Computed values

crystal	space group	case	functional	remark	result	measured
MnFe2IrB2	I41md, No. 109	-	r2SCAN	-	heat of formation -0.3 eV per atom	-
K2NiAs2	Cmcm, No. 63	-	r2SCAN+rVV10	-	heat of formation -0.5 eV per atom	-
MnGeTeO6	P-31c, No. 163	-	r2SCAN+U+rVV10	-	net magnetic moment μ 0.0 μB/atom	-
cubic Laves phase YCo2	Fd-3m, No. 227	-	r2SCAN	-	crystal density 7.44 g/cm^3; energy above the convex hull of competing phases 51 meV per atom; cohesive energy 4.61 eV per atom; electronic density of states at the Fermi level N(E_F) 1.05 per eV per atom	-
SbAsSe4	C2	-	r2SCAN+rVV10	-	net magnetic moment μ 0.0 μB/atom	-
Rb2PtCr2Se4	Fmmm, No. 69	-	HSE06	-	calculated direct band gap 1.87 eV	-
Pb3S	P4/nmm, No. 129	-	r2SCAN+rVV10	-	heat of formation -0.3 eV per atom	-
TiMn3RuP4	Pmc21, No. 26	-	r2SCAN+rVV10	the magnetic order is undecided	largest atom-resolved magnetic moment 3.57 μB; magnetization 0.00 T; magnitude of the spin polarization at the Fermi level 0.00 %; energy of the lowest non-ferromagnetic order relative to the ferromagnetic state -40 meV per magnetic atom	-
RbAgMoS4	I-4	-	r2SCAN+rVV10	-	modulus of elasticity in shear 10 GPa; elastic modulus (E) 26 GPa	-
Nb2PdSn2	C2/m, No. 12	-	r2SCAN	-	V/N 20 Å^3/atom	-
TiWFe3Be	P63mc	-	PBEsol	the magnetic order is undecided	net magnetic moment μ 0.0 μB/atom	-
V3(PO4)2 (vanadium(II) phosphate)	Cmce, No. 64	-	r2SCAN+U	-	net magnetic moment μ 0.0 μB/atom	-
NiCoSnO5	P21/c, No. 14	-	r2SCAN+U+rVV10	-	crystal density 6.62 g/cm^3; energy above the convex hull of competing phases 60 meV per atom	-
Ta9B16N25	P3	-	r2SCAN	-	largest atom-resolved magnetic moment 0.08 μB; magnetization 0.04 T; magnitude of the spin polarization at the Fermi level 9 %; energy of the lowest non-ferromagnetic order relative to the ferromagnetic state 6.8 meV per magnetic atom	-
NbO2I	Pnma, No. 62	(100) face	r2SCAN+D4	-	ionization potential 5.9 eV	-
Fe10AlB3	Fm-3m, No. 225	-	r2SCAN	-	modulus of elasticity in shear 83 GPa; elastic modulus (E) 216 GPa	-
antiperovskite Mn3ZnN	Pm-3m, No. 221	-	r2SCAN	-	energy difference ΔE = E(AFM) − E(FM) with both states in the same structure -31.1 meV per magnetic atom; change in E_AFM − E_FM per 1% volume expansion 2.10 meV per magnetic atom; ratio of magnetic moment magnitudes, parallel to antiparallel spin order 1.03; volume expansion with ferromagnetically aligned spins relative to antiferromagnetically aligned spins 1.09 %	-
NiFe2Cl6	C2/c, No. 15	-	r2SCAN+U+rVV10	-	V/N 21 Å^3/atom	-
LiMgZnCoMn2O8	P43, No. 78	-	r2SCAN+U	-	V/N 10 Å^3/atom	-
Li2HgSnTe4	Pmn21, No. 31	(230) face	r2SCAN+rVV10	-	γ_surf 0.3 J/m^2	-
rutile-type zirconium oxide	-	-	r2SCAN+rVV10	-	V/N 13 Å^3/atom	ZrO2 (P21/c): volume 11.70 Å³/atom (diffraction)
InVO3	Cc, No. 9	-	r2SCAN+U	-	compression modulus 190 GPa	-
Ga5BiP4	P1, No. 1	-	r2SCAN+rVV10	-	heat of formation -0.4 eV per atom	-
LiBeTiF7	P213, No. 198	-	a learned potential, Reuss's bound at 300 K, on a structure that the potential relaxed and DFT didn't	-	MLIP-predicted bulk modulus (Reuss average) at 300 K 27.3 GPa	-
GaV4S8	F-43m, No. 216	-	r2SCAN	-	heat of formation -1.1 eV per atom	-
MoAu3P2	Cm	-	r2SCAN+rVV10	-	V/N 16 Å^3/atom	-
CoPd5Pb2Bi2Se4	P2/m	-	r2SCAN	-	V/N 21 Å^3/atom	-
Heusler Co2MnSi	Fm-3m, No. 225	-	r2SCAN	-	crystal density 7.66 g/cm^3; energy above the convex hull of competing phases -122 meV per atom; cohesive energy 4.83 eV per atom; electronic density of states at the Fermi level N(E_F) 0.28 per eV per atom	-
Sr2SnWO6	P21	-	r2SCAN+rVV10	-	V/N 15 Å^3/atom	-
MgNi3P2	C2/m, No. 12	-	the RPA on formation and cohesion (on r2SCAN's orbitals)	-	formation energy E_f at the RPA level -0.54 eV per atom; RPA atomization energy per atom 4.01 eV per atom	-
CuCoO(AsO4)	Pnma, No. 62	-	r2SCAN+U+rVV10	-	V/N 12 Å^3/atom	-
Cu6ThO8	Fm-3m, No. 225	-	r2SCAN+U	-	crystal density 5.88 g/cm^3; energy above the convex hull of competing phases 120 meV per atom	-